Computed values

- HfZn (space group Pm-3m): PET-OMat-S (machine-learned potential) longitudinal acoustic velocity (polycrystalline average) 3.891 km s⁻¹, speed of sound (shear waves, polycrystal) 1.932 km s⁻¹, θ_D from elastic constants 246.4 K
- CdSe (space group Fm-3m): PET-OMat-S (machine-learned potential) longitudinal acoustic velocity (polycrystalline average) 3.902 km s⁻¹, speed of sound (shear waves, polycrystal) 2.120 km s⁻¹, θ_D from elastic constants 245.0 K [measured: CdSe (P63mc): longitudinal speed of sound 3.68 km/s (polycrystal, 295 K, ultrasonic pulse-echo), transverse speed of sound 1.59 km/s, Debye temperature 181 K]
- CsCl-type RuTi: MACE-MPA-0 (machine-learned potential) longitudinal acoustic velocity (polycrystalline average) 6.580 km s⁻¹, speed of sound (shear waves, polycrystal) 3.465 km s⁻¹, θ_D from elastic constants 472.3 K
- Sc4CN3 (space group Pm-3m): PET-MAD-S 1.6 (machine-learned potential) longitudinal acoustic velocity (polycrystalline average) 9.515 km s⁻¹, speed of sound (shear waves, polycrystal) 5.949 km s⁻¹, θ_D from elastic constants 862.3 K